## ordered In0.5Ga1.5O3 (Cm), under an applied pressure of 9 GPa
PET-OMAD-S (machine-learned potential) results
volume: 10 A^3/atom

## IrNiRu2 (P-6m2)
LDA results
volume: 13 A^3/atom

## HoMo2Ni10 (Immm)
PBE results
volume: 13 A^3/atom

## Pb2ZnS2Te (I4mm), at 6 GPa
PET-OMAD-S (machine-learned potential) results
volume: 25 A^3/atom

## LaCuOSe (lanthanum copper oxyselenide) (P4/nmm), biaxially strained by +1% in the (001) plane
PET-MAD-S 1.6 (machine-learned potential) results
volume: 18 A^3/atom
measured: unstrained LaCuOSe (P4/nmm): volume 18.19 Å³/atom (diffraction)

## ordered Hf0.25Zr0.75O2 (Pmm2)
MACE-MPA-0 (machine-learned potential) results
volume: 12 A^3/atom

## γ-GeTe (Pnma)
rev-vdW-DF2 results
volume: 27 A^3/atom
measured: GeTe (Fm-3m): volume 27.16 Å³/atom (diffraction)

## PbHgSe2 (R-3m)
PBE results
volume: 27 A^3/atom